Calculated properties

1T-SnSe2, under uniaxial strain of -2.25% in the [0001] direction by r2SCAN+rVV10 (remark: without LO-TO splitting) → highest zone-center phonon frequency 249 cm-1
CaSrNCl in R3m by GGA-PBEsol (remark: without LO-TO splitting) → highest zone-center phonon frequency 417 cm-1
Si2CSn in Pmm2 by GGA-PBE (remark: without LO-TO splitting) → highest zone-center phonon frequency 717 cm-1
delafossite CuInO2 in R-3m, -1.6% biaxial strain in the (11-20) plane by GGA-PBEsol (remark: without LO-TO splitting) → highest zone-center phonon frequency 683 cm-1; vs measured: unstrained CuInO2 (3-layer polytype, R-3m): highest zone-centre phonon = 678 cm⁻¹ (powder, Raman)
MnB2 in P6/mmm, (11-20)-plane biaxial strain: -3.6% by GGA-PBE (remark: not the ground state; without LO-TO splitting) → highest zone-center phonon frequency 959 cm-1
ZrBi2PbO6 in I-42m by SevenNet-l3i5 (machine-learned potential) (remark: without LO-TO splitting) → highest zone-center phonon frequency 578 cm-1
TiSi in Cmmm, under uniaxial strain of -2.4% in the [001] direction by PET-MAD-S 1.6 (machine-learned potential) (remark: without LO-TO splitting) → highest zone-center phonon frequency 382 cm-1
Zn2SeTe in P3m1, at 8 GPa by PW91 (remark: without LO-TO splitting) → highest zone-center phonon frequency 262 cm-1
AlB2-type HfB2 by r²SCAN (remark: without LO-TO splitting) → highest zone-center phonon frequency 821 cm-1
CdCl2-type CoCl2, (0001)-plane biaxial strain: -0.75% by rev-vdW-DF2 (remark: without LO-TO splitting) → highest zone-center phonon frequency 258 cm-1
ScTlS2 in P63/mmc, (0001)-plane biaxial strain: +1% by GGA-PBEsol (remark: without LO-TO splitting) → highest zone-center phonon frequency 352 cm-1
Zn2AgCo in P4/mmm, (001)-plane biaxial strain: +0.5% by GGA-PBE (remark: without LO-TO splitting) → highest zone-center phonon frequency 225 cm-1
SnO, free-standing 2D crystal, biaxial in-plane strain ε = +1% by PET-OMAD-S (machine-learned potential) (remark: doubtful: it relaxed to a cell whose proportions differ from the given one's by over 8%; without LO-TO splitting) → highest zone-center phonon frequency 564 cm-1
zincblende InP in F-43m, under uniaxial strain of +1% in the [111] direction by GGA-PBEsol (remark: without LO-TO splitting) → highest zone-center phonon frequency 294 cm-1; vs measured: unstrained InP (zinc blende (B3), F-43m): highest zone-centre phonon = 306.9 cm⁻¹ (confocal micro-Raman)
ZrTe2 in P-3m1, (0001)-plane biaxial strain: +1.5% by optB88-vdW (remark: without LO-TO splitting) → highest zone-center phonon frequency 203 cm-1
MgCdSSe in P3m1 by RPBE+U (remark: without LO-TO splitting) → highest zone-center phonon frequency 276 cm-1